compound & space group & case & method & result & experiment \\
\hline
monoclinic C$_8$H$_5$NiS$_5$ & P2$_1$ & under 1.5 GPa & AK13 & maximum atom-resolved spin moment 0.437 μ_B & - \\
HfSiO4 & I41/amd & +0.5% biaxial strain in the (001) plane & DFT (PBEsol) & atomic volume 10.8 Å³/atom & unstrained HfSiO4 (I41/amd): volume 10.73 Å³/atom (diffraction) \\
H3CdSCl3 & Pm & - & B1WC & calculated E$_g$ (direct) 3.426 eV & - \\
tetragonal Fe$_2$WCSn & P4/mmm & - & DFT (PBEsol) & lattice parameter a 3.928 Å; c-axis lattice parameter 4.102 Å; ρ$_{calc}$ 11.18 g/cm^3; mean nearest-neighbour distance 2.144 Å; shortest C–X distance (X in the first shell) 1.964 Å; longest C bond length in the first coordination shell 2.051 Å & - \\